First-principles data

Formula, Symmetry, Method, E_form [eV atom⁻¹], experiment
Ni2EuAs2, I4/mmm, DFT-r2SCAN, -0.79, -
sodium cyanate, R3m, DFT-r2SCAN, -1.04, "formation enthalpy = -405 kJ/mol (298.15 K, critically evaluated thermochemical data)"
barium orthoborate, R-3c, DFT-r2SCAN, -3.02, -
strontium indium oxide, Fd-3m, DFT-r2SCAN, -2.18, -